## 2H-copper scandium oxide
HSEsol results
calculated E_g^dir: 3.71 eV
ρ: 4.68 g/cc
energy above the convex hull of competing phases: -8 meV per atom
measured: CuScO2 (3-layer polytype, R-3m): optical gap = 3.88 eV (powder, UV-vis absorption spectra)

## Ga₂Hg₅S₈ (I4̄m2)
HSE06 results
calculated E_g^dir: 1.52 eV

## SnMg₂GeP₄ (I4̄)
HSE06 results
calculated E_g^dir: 2.24 eV

## Na3CrF6 (P21/c)
HSE06 results
calculated E_g^dir: 6.01 eV

## Zn₃MgSe₄ (I4̄2m)
r2SCANh results
calculated E_g^dir: 2.78 eV
calculated SOC-corrected band gap: 2.65 eV
ρ: 4.72 g/cc
energy above the convex hull of competing phases: 11 meV per atom

## Al₂SbP (P4̄m2)
HSE06 results
calculated E_g^dir: 1.24 eV
calculated SOC-corrected band gap: 1.07 eV
ρ: 3.49 g/cc
energy above the convex hull of competing phases: 77 meV per atom

## BaSiP₂O₈ (C2/m)
r2SCAN0 results
calculated E_g^dir: 8.64 eV
ρ: 3.99 g/cc
energy above the convex hull of competing phases: -22 meV per atom

## InBr2 (Pnna)
r2SCANh results
calculated E_g^dir: 3.23 eV
calculated SOC-corrected band gap: 3.22 eV
ρ: 4.17 g/cc
energy above the convex hull of competing phases: 16 meV per atom
measured: density = 4.22 g/cm³